Crystal & Symmetry & System & Functional & Remark & Result & experiment \\
\hline
TaNbP2 & Pmm2, orthorhombic & -2% isotropic strain within the (001) plane & GGA-PBE & doubtful & density of states within about 0.2 eV of the Fermi energy 0.113 states/eV per atom & - \\
Ti2GeSi3 & P2/c, monoclinic & +2% isotropic strain within the (001) plane & GGA-PBE & - & density of states within about 0.4 eV of the Fermi energy 0.371 states/eV per atom & - \\
Al3As2Sb & P3m1 & +1.5% uniaxial strain along [0001] & GGA-PBEsol & - & volume per atom 25.2 Å3/atom & - \\
HfSiC2 & R3m & +1.5% uniaxial strain along [1-100], other dimensions held & HSE06@PBE & - & theoretical Eg 2.00 eV & - \\
Mg3ZnO4 & Pm-3m & +1% uniaxial strain along [110] & PET-OMat-S (machine-learned potential) & - & E_strain 0.758 meV atom⁻¹; tension-positive uniaxial stress 2.491 GPa & - \\
Ge3Si11 & Imm2, orthorhombic & - & GGA-PBEsol & - & lattice parameter along the a axis 3.876 Å; cell parameter along the b axis 3.876 Å; cell parameter along the c axis 38.31 Å; D_calc 3.040 g/cm3; average nearest-neighbor distance ⟨dNN⟩ 2.367 Å; shortest Si–X distance (X in the first shell) 2.358 Å & - \\
CaFeCoSb2 & I-4m2, tetragonal & - & GGA-PBE & not the ground state & net spin moment 0.36 μB/atom & - \\
SnSi2 & P3m1 & - & LAK & - & volume per atom 25.5 Å3/atom & - \\
NiAs-type MoN & P6_3/mmc, hexagonal & - & PET-MAD-S 1.6 (machine-learned potential) & - & volume per atom 10.0 Å3/atom & MoN (P63mc): volume = 10.01 Å³/atom (diffraction) \\
alpha-Li3N & - & -0.5% strain applied along the [0001] axis & BLYP & - & theoretical Eg 1.37 eV & unstrained Li3N (hexagonal alpha-Li3N, P6/mmm): band gap = 2.18 eV (single crystal, optical measurement) \\
BN & P-6m2 & +1% biaxial strain in the (0001) plane & DFT-LDA & - & lowest optical phonon frequency at Γ (imaginary shown as negative) 44.35 cm^-1 & - \\
TiMo3N4 & P-6m2, hexagonal & +0.8% strain applied along the [11-20] axis & MACE-MPA-0 (machine-learned potential) & - & E_strain 0.911 meV atom⁻¹; tension-positive uniaxial stress 3.677 GPa & - \\
CdSiAs2 & P3m1 & at 1 GPa & PBE+D3(BJ) & - & theoretical Eg 0.00 eV & CdSiAs2 (chalcopyrite, I-42d) at ambient pressure: band gap = 1.6 eV (298 K) \\
Li2TaNbO6 & R-3, rhombohedral & - & GGA-PBEsol & - & volume per atom 10.7 Å3/atom & - \\
CdZnO2 & P3m1, trigonal & - & WC & - & volume per atom 14.0 Å3/atom & - \\
Hf3NbO8 & Pm-3m, cubic & +3% (001) biaxial strain, out-of-plane dimension fixed & r²SCAN & - & E_strain 37.97 meV atom⁻¹; mean in-plane stress σ∥ (positive = tensile) 18.67 GPa & - \\
Fe2Co2PdPtMnNi & R3m, rhombohedral & P = 6 GPa & GGA-PBE & - & total DOS at the Fermi energy 1.206 states/eV per atom; spin polarisation in the vicinity of the Fermi level -62.60 %; maximum local spin moment 3.245 μB & - \\
SrLi & Pm-3m, cubic & - & GGA-PBE & - & theoretical Eg 0.00 eV & - \\
Pb2ScTaO6 & P4/mmm & - & GGA-PBE & - & D_calc 8.869 g/cm3; average nearest-neighbor distance ⟨dNN⟩ 2.160 Å; lattice parameter along the a axis 4.084 Å; cell parameter along the c axis 8.264 Å; average of the 6 shortest interatomic distances from the Sc site 2.080 Å & - \\
ScLi2 & I4/mmm & on the lattice of ScAg2 & r²SCAN & - & density of states within about 0.2 eV of the Fermi energy 0.756 states/eV per atom; average Fermi velocity 3.227 10⁵ m/s & - \\
In2PAs & F-43m, cubic & - & LAK & - & theoretical Eg 0.99 eV & - \\
La2Mn3AuSi4 & P-4m2, tetragonal & - & SevenNet-0 (machine-learned potential) & - & E_form -0.56 eV/atom & - \\
NiPS3 & C2/m & +3.6% uniaxial strain along [010] & PBE+D3(BJ) & not the ground state & spin polarisation in the vicinity of the Fermi level -2.42 %; maximum local spin moment 1.188 μB; E_strain 8.701 meV atom⁻¹; tension-positive uniaxial stress 4.298 GPa & unstrained NiPS3 (C2/m): ordered moment = 1.05 μB (for Ni, by neutron diffraction) \\
Mg3CuO4 & C2/m, monoclinic & - & PBE+D3(BJ) & - & net spin moment 0.12 μB/atom & - \\